Simulation summary

Task: estimate the GGA-PBE result for Ti2Cd [I4/mmm] (in the Hf2Cd lattice) (remark: without LO-TO splitting).
Answer: maximum zone-center phonon frequency (no LO-TO splitting) 225 1/cm

Q: What does r²SCAN give for B1 indium(III) nitride (remark: without LO-TO splitting)?
A: The maximum zone-center phonon frequency (no LO-TO splitting) is 288 1/cm.
Experimentally, InN (F-43m) has a highest zone-centre phonon of 457 cm⁻¹ (film, Raman scattering).

Task: estimate the r²SCAN result for Na4LiH5 [I4/mmm] (remark: without LO-TO splitting).
Answer: maximum zone-center phonon frequency (no LO-TO splitting) 1128 1/cm

Q: What does PET-OMAD-S (machine-learned potential) give for W3Mo5 [C2] (remark: without LO-TO splitting)?
A: The maximum zone-center phonon frequency (no LO-TO splitting) is 251 1/cm.

Q: What does PET-MAD-S 1.6 (machine-learned potential) give for Mo3AgS3 [P63/m] (remark: without LO-TO splitting)?
A: The maximum zone-center phonon frequency (no LO-TO splitting) is 341 1/cm.

Task: estimate the SevenNet-l3i5 (machine-learned potential) result for Pt2Ni2Ga3Al3 [Pm] (remark: without LO-TO splitting).
Answer: maximum zone-center phonon frequency (no LO-TO splitting) 325 1/cm

Task: estimate the GGA-PBEsol result for rock-salt InAs [Fm-3m] (remark: without LO-TO splitting).
Answer: maximum zone-center phonon frequency (no LO-TO splitting) 122 1/cm
When InAs (F-43m) is measured, the highest zone-centre phonon is 215 cm⁻¹ (polycrystal, far-infrared reflectivity).

Task: estimate the PET-OMAD-S (machine-learned potential) result for ZnSiN2 [P3m1] (-1% uniaxial strain along [0001]) (remark: without LO-TO splitting).
Answer: maximum zone-center phonon frequency (no LO-TO splitting) 1040 1/cm

Task: estimate the LDA result for MnFe [P-6m2] (remark: without LO-TO splitting).
Answer: maximum zone-center phonon frequency (no LO-TO splitting) 286 1/cm

Q: What does RPBE+D3 give for Al2NP [P3m1] (+1% biaxial strain in the (0001) plane) (remark: without LO-TO splitting)?
A: The maximum zone-center phonon frequency (no LO-TO splitting) is 640 1/cm.

Q: What does PET-MAD-S 1.6 (machine-learned potential) give for SnGe2Si7 [R3m] (remark: without LO-TO splitting)?
A: The maximum zone-center phonon frequency (no LO-TO splitting) is 494 1/cm.

Q: What does PET-OMat-S (machine-learned potential) give for Fe5W3 [Im-3m] (remark: without LO-TO splitting)?
A: The maximum zone-center phonon frequency (no LO-TO splitting) is 249 1/cm.

Task: estimate the SevenNet-0 (machine-learned potential) result for HfSnS4 [R-3m] (remark: without LO-TO splitting).
Answer: maximum zone-center phonon frequency (no LO-TO splitting) 283 1/cm

Q: What does PET-OMat-S (machine-learned potential) give for SnSiO4 [Cmmm] (remark: without LO-TO splitting)?
A: The maximum zone-center phonon frequency (no LO-TO splitting) is 794 1/cm.

Q: What does MACE-MPA-0 (machine-learned potential) give for Au4Cu2Pd3Sb3 [P3m1] (remark: without LO-TO splitting)?
A: The maximum zone-center phonon frequency (no LO-TO splitting) is 241 1/cm.

Task: estimate the PBEsol+D3(BJ) result for trigonal selenium ((10-10) biaxial strain, ε = +1.6%) (remark: without LO-TO splitting).
Answer: maximum zone-center phonon frequency (no LO-TO splitting) 189 1/cm
In the lab, unstrained Se (trigonal, P3121) shows a highest zone-centre phonon of 29.5 meV (A1 mode, Raman).

Task: estimate the LDA result for W2SeTe3 [P3m1] (remark: without LO-TO splitting).
Answer: maximum zone-center phonon frequency (no LO-TO splitting) 277 1/cm

Task: estimate the SevenNet-0+D3(BJ) (machine-learned potential) result for sodium arsenide [Fm-3m] (remark: without LO-TO splitting).
Answer: maximum zone-center phonon frequency (no LO-TO splitting) 184 1/cm

Q: What does GGA-PBEsol give for magnesium silicon nitride [R3m] (remark: without LO-TO splitting)?
A: The maximum zone-center phonon frequency (no LO-TO splitting) is 1045 1/cm.
Experiment gives MgSiN2 (wurtzite-derived orthorhombic, Pna21) a highest zone-centre phonon of 1026 cm⁻¹ (powder, Raman).

Task: estimate the GGA-PBEsol result for Ga2S2Te [I41md] (at 2 GPa) (remark: without LO-TO splitting).
Answer: maximum zone-center phonon frequency (no LO-TO splitting) 404 1/cm

Q: What does GGA-PBE give for HfZr [P-6m2] (under 4.5 GPa) (remark: without LO-TO splitting)?
A: The maximum zone-center phonon frequency (no LO-TO splitting) is 144 1/cm.

Q: What does rigid-ion Morse (force field) give for Ba2ZrSnO6 [P4/mmm] (remark: without LO-TO splitting)?
A: The maximum zone-center phonon frequency (no LO-TO splitting) is 846 1/cm.

Task: estimate the EAM (force field) result for Ni2Cu3Al [Pm] (remark: without LO-TO splitting).
Answer: maximum zone-center phonon frequency (no LO-TO splitting) 339 1/cm

Q: What does GGA-PBE give for Sb2Ga2P3As [Pm] (remark: without LO-TO splitting)?
A: The maximum zone-center phonon frequency (no LO-TO splitting) is 352 1/cm.

Q: What does MACE-MPA-0 (machine-learned potential) give for Bi2ScTiO6 [I4/m] (remark: without LO-TO splitting)?
A: The maximum zone-center phonon frequency (no LO-TO splitting) is 631 1/cm.

Q: What does r²SCAN give for alpha-yttrium (under uniaxial strain of +0.75% in the [11-20] direction) (remark: without LO-TO splitting)?
A: The maximum zone-center phonon frequency (no LO-TO splitting) is 160 1/cm.

Q: What does GGA-PBEsol give for ZrSiGe2 [P-4m2] (remark: without LO-TO splitting)?
A: The maximum zone-center phonon frequency (no LO-TO splitting) is 325 1/cm.

Task: estimate the GGA-PBEsol result for a sheet of NbSSe (remark: without LO-TO splitting).
Answer: maximum zone-center phonon frequency (no LO-TO splitting) 372 1/cm

Task: estimate the r²SCAN result for Li2MnN2 [P-3m1] (under uniaxial strain of +0.75% in the [1-100] direction) (remark: without LO-TO splitting).
Answer: maximum zone-center phonon frequency (no LO-TO splitting) 684 1/cm

Task: estimate the r²SCAN result for Pb2WO5 [C2/m] (remark: without LO-TO splitting).
Answer: maximum zone-center phonon frequency (no LO-TO splitting) 946 1/cm
Experimentally, it has a highest zone-centre phonon of 923 cm⁻¹ (powder, Raman and infrared spectroscopy).

Q: What does MACE-MPA-0 (machine-learned potential) give for Sc5Al3N8 [P-6m2] (remark: without LO-TO splitting)?
A: The maximum zone-center phonon frequency (no LO-TO splitting) is 637 1/cm.

Q: What does EAM (force field) give for PtCu2Al3 [P4/mmm] (remark: without LO-TO splitting)?
A: The maximum zone-center phonon frequency (no LO-TO splitting) is 288 1/cm.